Calculated properties

compound, symmetry, system, method, remark, result, lab value
tetragonal ordered Ga0.5In0.5N, P4/mmm, fixed ScInN2 cell, LDA+SOC, -, DOS at the Fermi level 0.201 states/eV per atom; ⟨v_F⟩ 2.849 10⁵ m/s, -
rhombohedral La1 O2 S2 Ta1, R-3m, -, DFT-PBEsol, -, electron effective mass 0.41 m_e, -
rhombohedral Hf2 Ni1 Ru1 Si2, R-3m, at p = 6 GPa, DFT (LDA), -, N(E) within ~0.2 eV of E_F 0.287 states/eV per atom, -
cubic Cd1 Li2 Pb1, Fm-3m, -, PBE+D3, -, mean atomic volume 19.4 A^3/atom, volume = 18.71 Å³/atom (diffraction)
WSeTe, -, sheet, DFT (LDA), doubtful, electron affinity (EA) 4.06 eV, -
rutile SnO2, -, initially in the rutile phase, DFT-PBE, -, unit cell dimension a 4.827 Å; unit-cell parameter c 3.238 Å; density ρ 6.633 g/cm³; ⟨d_NN⟩ 2.089 Å; minimum nearest-neighbour distance for Sn 2.089 Å, "a = 4.73, c = 3.18 Å (cassiterite), density = 6.85 g/cm³ (tetragonal, 298 K)"
FeSi, Fm-3m, -, revPBE, not the ground state; doubtful: it includes the strain energy of another functional's geometry, total-energy difference E − E_P213 745.5 meV per atom, -
tetragonal F8 Mn3 Zn1, P-42m, uniaxial strain ε = +2.4% along [001], DFT-PBEsol, -, "largest atomic spin magnetic moment 4.463 Bohr magnetons; strain energy per atom 1.977 meV per atom; σ (uniaxial, tension positive) 2.163 GPa", -